Simulation summary

| compound | space group | system | theory | remark | result | lab value |
|---|---|---|---|---|---|---|
| GeSb2SeTe3 | Imm2, orthorhombic | - | PBE | - | mean atomic volume 32 Å3/atom | - |
| CrFeCN | P3m1, trigonal | (0001) biaxial strain, ε = -0.8% | PBE | - | cell length a 3.287 Å; crystal density 5.807 g/cm^3; average nearest-neighbor distance ⟨dNN⟩ 1.899 Å; shortest bond length from N to its first coordination sphere 1.899 Å | - |
| AlB3N4 | R3m, rhombohedral | - | rVV10 | - | cell length a 2.653 Å; c-axis lattice parameter 39.02 Å; crystal density 2.417 g/cm^3; average nearest-neighbor distance ⟨dNN⟩ 1.564 Å; shortest bond length from B to its first coordination sphere 1.532 Å; maximum distance from B to its first-shell neighbors 1.532 Å | - |
| Ta3Ti2C5 | C2/m, monoclinic | +0.75% [010] uniaxial strain | PBEsol | - | DOS within ~0.2 eV of EF 0.299 states/eV per atom; strain energy 1.071 meV atom⁻¹; uniaxial stress σ (positive in tension) 4.977 GPa | - |
| In4Ga2PAs5 | C2, monoclinic | (001) biaxial strain, ε = -0.75% | PBEsol | - | maximum distance from As to its first-shell neighbors 2.616 Å; (001) out-of-plane strain 0.821 % | - |
| Mg2HfGeO6 | R3, rhombohedral | +2.25% biaxial strain parallel to (0001), zero out-of-plane strain | PBE | - | calculated smallest direct gap 3.353 eV | - |
| Pb4Ge5C | R3m, rhombohedral | - | PBEsol | - | crystal density 7.243 g/cm^3; average nearest-neighbor distance ⟨dNN⟩ 2.464 Å; cell length a 4.238 Å; c-axis lattice parameter 53.24 Å; average distance from the Pb site to its 4 nearest neighbors 2.735 Å | - |
| ordered GaP0.5As0.5 | P-4m2, tetragonal | constrained to the In2PAs lattice | PBEsol | - | lowest zone-centre optic mode frequency (negative when imaginary) 90.61 cm⁻¹ | - |
| chromium(III) fluoride (CrF3) | R-3c, rhombohedral | +3.6% biaxial strain parallel to (0001), zero out-of-plane strain | PBE | - | maximum local spin moment 2.833 μ_B | unstrained CrF3 (R-3c): ordered moment 3 μB (for Cr, 4.2 K) |
| Pb2SbVO6 | Amm2, orthorhombic | - | HSE06 | - | maximum local spin moment 1.740 μ_B | - |
| In2AlP2As | P3m1, trigonal | under an applied pressure of 2 GPa | PBE | - | lowest zone-centre optic mode frequency (negative when imaginary) 48.18 cm⁻¹ | - |
| ordered AgI0.5Br0.5 | P4/mmm, tetragonal | - | r²SCAN | - | mean atomic volume 27 Å3/atom | - |
| barium sulfide (BaS) | P63/mmc, hexagonal | - | r²SCAN | - | mean atomic volume 34 Å3/atom | BaS (Fm-3m): volume 32.58 Å³/atom (diffraction) |
| ordered Ge0.9Si0.1 | R3m, rhombohedral | - | PBE+D3 | - | mean atomic volume 23 Å3/atom | - |
| tungsten trisulfide (WS3) | P4/ncc, tetragonal | - | MACE-MPA-0 (machine-learned potential) | doubtful: it includes the strain energy of another functional's geometry | formation enthalpy -0.1 eV per atom | - |
| BaSrHf2O6 | P4/mmm | at 12 GPa | LDA | - | calculated band-gap energy 3.6 eV | - |